Calculations on SnO2 (P6222, hexagonal) with DFT (PBEsol) (remark: doubtful) yield a direction-averaged hole mass mh (harmonic mean) of 4.059 m_0.

Calculations on ordered Sn0.2Si0.3Ge0.5 (I-4m2, tetragonal) (under biaxial strain of +2.4% in the (001) plane) with MACE-MPA-0 (machine-learned potential) yield a ΔE vs. the undeformed cell of 6.353 meV/atom and a half-trace of the in-plane stress tensor (compression negative) of 1.672 GPa.

Calculations on TiWO5 (Pmn21) (-1% biaxial strain in the (010) plane) with PET-OMat-S (machine-learned potential) yield an atomic volume of 13.4 Å3/atom.

With Stillinger-Weber (force field), we obtain for ordered Cd0.8Hg0.2Se (I-4m2, tetragonal) an incompressibility of 53 GPa.

With r²SCAN+SOC, we obtain for ordered Zn0.5Hg0.5Te (R3m, rhombohedral) (under biaxial strain of -2% in the (0001) plane) an atomic volume of 30.9 Å3/atom.

With r²SCAN+D3(BJ)-ATM, we obtain for TaReS3Te (P3m1, trigonal) an E_form of -0.71 eV atom⁻¹.

Calculations on ordered Mg0.5Zn0.5Si2O5 (Amm2, orthorhombic) with SevenNet-0 (machine-learned potential) yield an E_form of -2.43 eV atom⁻¹.

Calculations on In2CN (R-3m) (on the lattice of Sc2CN) with DFT (PBE) yield an elastic-constant Debye temperature TD of 492.7 K.

Calculations on ordered AlP0.25As0.75 (Pmm2, orthorhombic) (under biaxial strain of +1.5% in the (001) plane) with PET-MAD-S 1.6+D3(BJ) (machine-learned potential) yield an atomic volume of 22.3 Å3/atom.

With DFT (PBE), we obtain for B2 CoGa an atomic volume of 12.0 Å3/atom. Experiment gives CoGa (Pm-3m) a volume of 11.98 Å³/atom (diffraction).

With GW (G0W0 from PBEsol), we obtain for H2SeO3 (P1, triclinic) a computed minimum direct band gap of 7.024 eV.

Calculations on BaI2 (Pnma) with PBEsol+D3 yield a computed bandgap of 3.49 eV.

With DFT (PBEsol), we obtain for Ti8N5 (P-4m2, tetragonal) (under biaxial strain of -1.5% in the (100) plane) an atomic volume of 11.1 Å3/atom.

With PBEsol+D3, we obtain for AgCuF4 (P21/c, monoclinic) (+3.6% shear deformation between [001] and [010]) (remark: doubtful: it relaxed to a cell whose proportions differ from the given one's by over 8%) a ΔE vs. the undeformed cell of 2.442 meV/atom and a shear stress component of 1.893 GPa.

Calculations on TiSiO4 (F-43m) (+2.4% shear strain between [110] and [001]) with DFT (PBE) yield a ΔE vs. the undeformed cell of 1.269 meV/atom and a shear stress component of 0.829 GPa.

With DFT (PBEsol), we obtain for GaAlAsSb (Pmm2) an incompressibility of 60 GPa.

With HSE06 hybrid DFT, we obtain for Ag2Nb2O3Se3 (R3) a computed bandgap of 0.00 eV.

With SevenNet-0 (machine-learned potential), we obtain for HfCo2PdSi4 (Pm, monoclinic) (under biaxial strain of -1.5% in the (010) plane) a ΔE vs. the undeformed cell of 2.335 meV/atom and a half-trace of the in-plane stress tensor (compression negative) of -1.740 GPa.

With DFT (PBE), we obtain for AgAuCu3Al5 (Cm, monoclinic) (under biaxial strain of -2% in the (100) plane) a maximum first-shell Al–neighbour separation r_max of 3.181 Å and an out-of-plane strain normal to (100) of 1.528 %.

Calculations on PbSiCSn (P3m1, trigonal) with vdW-DF-C09 yield a density of states within about 0.4 eV of the Fermi energy of 0.358 states/eV per atom.

With SCAN, we obtain for VNbCN (P3m1) (+3% biaxial strain in the (0001) plane) a density of states within about 0.2 eV of the Fermi energy of 0.591 states/eV per atom, an average vF of 3.462 10⁵ m/s, a ΔE vs. the undeformed cell of 34.66 meV/atom and a half-trace of the in-plane stress tensor (compression negative) of 18.13 GPa.

Calculations on CaPbCl4 (P4/nmm, tetragonal) with rev-vdW-DF2 yield a direction-averaged hole mass mh (harmonic mean) of 1.843 m_0.

With PBE+D3, we obtain for zinc-blende CdS (F-43m, cubic) an atomic volume of 25.6 Å3/atom. When it is measured, the volume is 24.81 Å³/atom (diffraction).

With DFT (PBE), we obtain for HfSn2N4 (Pm, monoclinic) a volumetric mass density of 6.718 g cm⁻³, a mean nearest-neighbour (NN) spacing of 2.055 Å, a lattice constant a of 8.538 Å, a b-axis lattice constant of 3.496 Å, a lattice parameter c of 8.781 Å and a cell angle beta (conventional cell) of 117.1 deg.

Calculations on zinc-blende AlAs (F-43m, cubic) (+4.5% uniaxial deformation along [001], cell otherwise fixed) with DFT (PBE) yield a computed bandgap of 1.31 eV. Experiment gives unstrained AlAs (zincblende, F-43m) a band gap of 2.13 eV (300 K, indirect).

Calculations on Cs2CuScCl6 (P-3m1) with revTPSS yield a computed bandgap of 1.81 eV.

With DFT (PBEsol), we obtain for H12CrN4Cl2I (C2/m, monoclinic) a me* of 1.87 m_0.

Calculations on ZrTi2N2O (I4mm, tetragonal) (under biaxial strain of +0.5% in the (100) plane) with r2SCAN meta-GGA yield a density of states within about 0.2 eV of the Fermi energy of 0.483 states/eV per atom, a ΔE vs. the undeformed cell of 0.674 meV/atom and a half-trace of the in-plane stress tensor (compression negative) of 1.987 GPa.

With DFT (PBEsol), we obtain for Fe3NiSb4 (P2/m, monoclinic) (remark: doubtful) a density of states within about 0.2 eV of the Fermi energy of 0.834 states/eV per atom, a spin polarization ratio near the Fermi energy of -2.65 % and a highest spin magnetic moment among all atomic sites of 1.435 μ_B.

With WC, we obtain for NaAuCl2 (P4/mmm) (remark: without LO-TO splitting) a highest phonon wavenumber at q = 0 (without LO–TO splitting) of 235 cm⁻¹.

Calculations on a nanosheet of Ge2PBr (in-plane strain: -1%, biaxial) with DFT-LDA yield a direction-averaged hole mass mh (harmonic mean) of 0.342 m_0, a ΔE vs. the undeformed cell of 1.307 meV/atom and a mean in-plane 2D stress (positive = tensile) of -1.058 N/m.

With B3LYP, we obtain for ordered CoGe0.25Si0.75 (R3, rhombohedral) (P = 7.5 GPa) (remark: doubtful: the step to a band edge, which was taken from another method's bands, may not hold here) a computed minimum direct band gap of 0.596 eV.